Simulation summary

Sr3NbTi2O9 (space group P-3m1), N substituting for O (next to 2 Ti), 1 in 27 by r²SCAN => a-axis length 5.589 Å, c-axis lattice parameter 6.856 Å, average distance from the impurity site to the 2 nearest atoms 1.879 Å, atomic volume change ΔΩ/Ω0 0.226 %
moncheite (platinum ditelluride), Pt-site Be (Be_Pt), 1/9 substitution by GGA-PBEsol => a-axis length 4.013 Å, c-axis lattice parameter 5.173 Å, average distance from the impurity site to the 6 nearest atoms 2.624 Å, atomic volume change ΔΩ/Ω0 -1.139 %
PtCoO2 (space group R-3m), Re substituting for Pt, 1 in 7 by r²SCAN => a-axis length 2.820 Å, c-axis lattice parameter 17.86 Å, average distance from the impurity site to the 2 nearest atoms 1.985 Å, atomic volume change ΔΩ/Ω0 0.209 %
Ba2OTe (space group P4/nmm), O-site P (P_O), 1/8 substitution by r²SCAN => a-axis length 5.150 Å, c-axis lattice parameter 10.14 Å, average distance from the impurity site to the 5 nearest atoms 2.969 Å, atomic volume change ΔΩ/Ω0 4.035 %
Ag2HgO4 (space group I4_1/a), Ag-site Cu (Cu_Ag), 1/8 substitution by HSE => a-axis length 5.958 Å, c-axis lattice parameter 9.919 Å, average distance from the impurity site to the 4 nearest atoms 1.827 Å, atomic volume change ΔΩ/Ω0 -1.803 %
In2Sc9Zr (space group P4/mmm), Sc-site Hf (Hf_Sc) (site 1 of 4), 1/18 substitution by r²SCAN => a-axis length 4.516 Å, c-axis lattice parameter 13.81 Å, average distance from the impurity site to the 12 nearest atoms 3.201 Å, atomic volume change ΔΩ/Ω0 -0.437 %
BiSc5Si2 (space group Fmmm) by r²SCAN => a-axis length 10.34 Å, unit-cell edge length b 10.35 Å, c-axis lattice parameter 12.74 Å
zinc-blende ZnS, Zn-site Re (Re_Zn), doped with 25% rhenium by r²SCAN => a-axis length 5.387 Å, average distance from the impurity site to the 4 nearest atoms 2.302 Å
UCu2Ge2 (space group I4/mmm) by GGA-PBEsol => a-axis length 3.970 Å, c-axis lattice parameter 10.29 Å [experimental value: a = 4.063, c = 10.229 Å (polycrystal, X-ray powder diffraction)]
Hg3Se4Zn (space group I-42m) by r²SCAN => a-axis length 6.052 Å, c-axis lattice parameter 12.08 Å, ρ 7.381 g cm⁻³, mean nearest-neighbor separation 2.542 Å, shortest interatomic contact 2.462 Å
YbAgSe2 (space group P212121) by r²SCAN => a-axis length 4.233 Å, unit-cell edge length b 6.697 Å, c-axis lattice parameter 13.76 Å
Nb6S8Sn (space group P-3), S-site O (O_S) (6-fold site), 1/16 substitution by GGA-PBEsol => a-axis length 9.414 Å, c-axis lattice parameter 3.318 Å, average distance from the impurity site to the 6 nearest atoms 2.429 Å, atomic volume change ΔΩ/Ω0 -2.296 %
Br6In2KSc (space group R3), In-site Pb (Pb_In) (site 2 of 2), 1/6 substitution by r²SCAN => a-axis length 7.904 Å, c-axis lattice parameter 19.97 Å, average distance from the impurity site to the 6 nearest atoms 3.093 Å, atomic volume change ΔΩ/Ω0 0.682 %
TaPt (space group Pmma), Zn substituting for Pt, 1 in 16 by r²SCAN => a-axis length 4.640 Å, unit-cell edge length b 2.784 Å, c-axis lattice parameter 5.004 Å, average distance from the impurity site to the 12 nearest atoms 2.831 Å, atomic volume change ΔΩ/Ω0 -0.192 %
Nb6FeSn (space group Pm-3), Pb substituting for Sn, 1 in 4 by r²SCAN (remark: doubtful: the cells may be in different spin or electronic states, so their differences needn't come from the stated change) => a-axis length 5.216 Å, average distance from the impurity site to the 12 nearest atoms 2.966 Å, atomic volume change ΔΩ/Ω0 2.004 %
hcp Ag (space group P63/mmc), Sn substituting for Ag, 1 in 36 by r²SCAN => a-axis length 2.912 Å, c-axis lattice parameter 4.757 Å, average distance from the impurity site to the 12 nearest atoms 2.945 Å, atomic volume change ΔΩ/Ω0 0.653 %
LiNbO3-type magnesium titanate by HSE => a-axis length 5.059 Å, c-axis lattice parameter 13.70 Å, ρ 3.942 g cm⁻³, mean nearest-neighbor separation 1.885 Å, average distance from Ti to its 3 nearest neighbors 1.845 Å [experimental value: a = 5.077, c = 13.716 Å (LiNbO3-type, quenched from 21 GPa and 1600 °C, measured at ambient pressure, powder X-ray diffraction); MgTiO3 (R-3): density = 3.89 g/cm³]
RuSi2Ta2 (space group C2/m), Si-site Ge (Ge_Si), 1/12 substitution by r²SCAN => a-axis length 8.581 Å, unit-cell edge length b 8.598 Å, c-axis lattice parameter 4.071 Å, average distance from the impurity site to the 9 nearest atoms 2.619 Å, atomic volume change ΔΩ/Ω0 0.524 %
Pb3Se4Sn2Te (space group Cm) by r²SCAN => a-axis length 14.54 Å, unit-cell edge length b 4.368 Å, c-axis lattice parameter 10.88 Å
NbRh (space group P4/mmm) by r²SCAN => a-axis length 2.852 Å, c-axis lattice parameter 3.843 Å [experimental value: a = 2.842, c = 3.809 Å (diffraction)]
LaIrGe2Si (space group I4mm) by r²SCAN => a-axis length 4.413 Å, c-axis lattice parameter 9.938 Å, ρ 8.656 g cm⁻³, mean nearest-neighbor separation 2.560 Å, shortest interatomic contact 2.316 Å
TaW2MoAs6 (space group Cm) by r²SCAN => a-axis length 13.32 Å, unit-cell edge length b 3.341 Å, c-axis lattice parameter 9.638 Å
Sc2TiZn6 (space group P6/mmm) by r²SCAN => a-axis length 7.421 Å, c-axis lattice parameter 3.086 Å, ρ 5.981 g cm⁻³, mean nearest-neighbor separation 2.604 Å, shortest interatomic contact 2.448 Å
As2ClCu2F9 (space group P1), distant pair by r2SCAN+D3(BJ) (remark: not the ground state) => a-axis length 6.986 Å, unit-cell edge length b 8.447 Å, c-axis lattice parameter 8.362 Å, closest separation of the Cl atom pair 4.137 Å
cubic Laves phase Co2Ti, Ti-site Nb (Nb_Ti), 1/8 substitution by r²SCAN => a-axis length 6.591 Å, average distance from the impurity site to the 16 nearest atoms 2.773 Å, atomic volume change ΔΩ/Ω0 0.566 %
AlCaGa2 (space group Pnma) by r²SCAN => a-axis length 7.344 Å, unit-cell edge length b 4.098 Å, c-axis lattice parameter 11.21 Å, ρ 4.067 g cm⁻³, mean nearest-neighbor separation 2.659 Å, shortest interatomic contact 2.473 Å
indium monosulfide (InS) (space group Pnnm), S-site C (C_S), doped with 6.25% carbon by HSE => a-axis length 5.011 Å, unit-cell edge length b 10.45 Å, c-axis lattice parameter 3.932 Å, average distance from the impurity site to the 3 nearest atoms 2.226 Å, atomic volume change ΔΩ/Ω0 0.718 %
CrAl8 (space group I4/mmm) by r²SCAN => a-axis length 8.427 Å, c-axis lattice parameter 3.950 Å, ρ 3.171 g cm⁻³, mean nearest-neighbor separation 2.749 Å, shortest interatomic contact 2.729 Å
Cu2P, (111) slab, thickness ≈ 12 Å by GGA-PBEsol => a-axis length 3.842 Å, mean nearest-neighbor separation 2.308 Å, z_max − z_min of the atomic positions 10.11 Å
Ag2O6PV (space group C2/m), vanadium-site Ta (Ta_V), 1/4 substitution by GGA-PBEsol => a-axis length 12.70 Å, unit-cell edge length b 6.304 Å, c-axis lattice parameter 6.252 Å, average distance from the impurity site to the 2 nearest atoms 1.829 Å, atomic volume change ΔΩ/Ω0 2.204 %
La2PbPd2 (space group P4/mbm), Pd-site Pt (Pt_Pd), 1/12 substitution by r²SCAN => a-axis length 8.044 Å, c-axis lattice parameter 3.913 Å, average distance from the impurity site to the 9 nearest atoms 3.082 Å, atomic volume change ΔΩ/Ω0 0.026 %
ZnO2 (space group Pa-3) by r²SCAN => a-axis length 4.873 Å [experimental value: a = 4.871 Å (cubic, X-ray diffraction)]